[r2SCAN+D3(BJ)] C6H8N2O2 in P2_1/c, under an applied pressure of 1.5 GPa: average volume per atom = 7.8 A^3/atom; vs experiment: C6H8N2O2 (P21/c) at ambient pressure: volume 9.13 Å³/atom (100 K, diffraction)
[HSE06] VSi2 (vanadium disilicide) in Pnma: computed band-gap energy = 0.00 eV; vs experiment: VSi2 (P6222): band gap 0 eV (a metal, no gap)
[r2SCAN] RuIrO4 in Cmmm, +3% uniaxial strain along [010], other dimensions held: density of states within about 0.2 eV of the Fermi energy = 0.462 states/eV per atom, σ (uniaxial, tension positive) = 13.83 GPa
[HSE06] Ge2NZr6 in P-31m: min. optical phonon freq. at Γ (imag. as negative) = 58.09 1/cm